HSE06@PBE predicts that the (100) surface of Te8S (space group C2) (3.7 Å film) has a valence band maximum below the vacuum level of 5.32 eV.
r²SCAN gives a (110)-oriented surface of AgTaS3 (space group Cmcm) (13.0 Å thick layer) a CBM depth below vacuum of 5.27 eV.
GGA-PBEsol gives a (11-20)-oriented surface of GaAl2Sb3 (space group P3m1) (6.5 Å thick layer) a work function φ of 4.81 eV.
r²SCAN predicts that Zn-site Ga (Ga_Zn) in MgZnO2 (space group R-3m) (substituted fraction x = 1/8) has a computed largest gap near EF of 2.652 eV and a computed energy separation between the highest filled and lowest empty states of 0.000 eV. In experiments on Mg0.5Zn0.5O (alloy), the band gap is 4.5 eV (film).
r²SCAN+D3(BJ) predicts that a freestanding sheet of WMoS2Te2 (space group Cm) (1-layer) has an average nearest-neighbor distance ⟨dNN⟩ of 2.507 Å, a thickness between the outermost atoms of 3.691 Å, a unit-cell edge length a of 3.345 Å and a lattice constant b of 5.776 Å.
MACE-MPA-0 (machine-learned potential) gives rock-salt barium sulfide (space group Fm-3m) a formation energy per atom of -2.08 eV/atom. Measurements on it find a formation enthalpy of -460 kJ/mol (298 K, tabulated standard enthalpy).
GGA-PBE predicts that monoclinic Cr3Te4 has a mean density of states in a window of roughly ±0.2 eV centred on EF of 0.345 states/eV per atom, a spin polarization ratio near the Fermi energy of 65.53 % and a highest spin moment of any atom of 3.753 μB. Experiment gives it an ordered moment of 2.68 μB (monoclinic, single crystal, for Cr, 3 K, field-dependent magnetization M(H)).
r²SCAN gives Ga2AlAs3 (space group Pm) a formation energy per atom of -0.51 eV/atom.
LDA gives Mg substituting for Sc in ScVBr6 (space group P-31m) (1 in 6) (remark: doubtful) a mean density of states in a window of roughly ±0.4 eV centred on EF of 0.458 states/eV per atom and a spin polarization ratio near the Fermi energy of 97.86 %.
GGA-PBEsol gives Al-site Si (Si_Al) (site 3 of 5) in GaAl5As4Sb2 (space group P1) (substituted fraction x = 1/10) a substitution energy of 1.59 eV.
LDA gives LuAlB4 (space group Cmmm) (remark: doubtful) a mean density of states in a window of roughly ±0.4 eV centred on EF of 0.121 states/eV per atom.
GGA-PBEsol gives V2MnGaO6 (space group R3) a net magnetic moment μ of 0.80 μB/atom.
GGA-PBEsol predicts that zinc-blende cadmium oxide has a unit-cell edge length a of 5.073 Å, a mass per unit volume of 6.532 g/cm³, an average nearest-neighbor distance ⟨dNN⟩ of 2.197 Å and an average distance d_avg from Cd to the 4 nearest atoms of 2.197 Å. Experimentally, CdO (rock-salt, Fm-3m) has a density of 8.15 g/cm³.
GGA-PBEsol gives MgHgZnS3 (space group P3m1) a cell volume per atom of 22.4 A^3/atom.
HSE06@PBE predicts that H2CdO2 (space group Cm) has a computed largest gap near EF of 3.291 eV and a computed energy separation between the highest filled and lowest empty states of 3.291 eV. When H2CdO2 (P-3m1) is measured, the band gap is 4.45 eV (nanostructure, 40 nm, optical absorption).
GGA-PBEsol predicts that Al-site Zn (Zn_Al) (next to 8 Al, 2 Nb and 2 Ta) in TaNbAl6 (space group C2/m) (substituted fraction x = 1/18) has a mean density of states in a window of roughly ±0.4 eV centred on EF of 0.204 states/eV per atom.
GGA-PBE gives Cd-site Ag (Ag_Cd) in Lu2CdS4 (space group I4_1/amd) (substituted fraction x = 1/4) a substitution energy of 1.91 eV.
GGA-PBE predicts that Sb substituting for Mn in MnS (space group R-3m) (1 in 14) has a net spin magnetic moment per cell of 4.025 μB and a highest spin moment of any atom of 4.155 μB.
GGA-PBEsol gives a (001)-oriented surface of WNbSi4 (space group I4_1/amd) (4.0 Å thick layer) a γ_surf of 2.46 J/m2.
r²SCAN gives a neutral interstitial O atom (O_i) in Mg6SbAs3 (space group Cm) (calculated in a cell of 30 atoms) a displacement d_max of the most displaced host atom of 1.863 Å.
GGA-PBEsol predicts that CoNiO2 (space group R-3m) (remark: not the ground state) has a mean density of states in a window of roughly ±0.4 eV centred on EF of 1.132 states/eV per atom, a spin polarization ratio near the Fermi energy of -46.95 % and a highest spin moment of any atom of 2.258 μB.
LDA predicts that the (100) surface of Fe2CoNi (space group Imm2) (7.4 Å film) has a computed bandgap energy of 0.00 eV.
PBE+D3(BJ) gives a (010)-oriented surface of GeSi2N4 (space group P2_1/m) (5.9 Å thick layer) a CBM depth below vacuum of 4.68 eV.
GGA-PBE predicts that a (010)-oriented surface of aragonite-type lead carbonate (10.3 Å thick layer) (remark: doubtful: it includes the strain energy of another functional's geometry) has a γ_surf of 0.32 J/m2.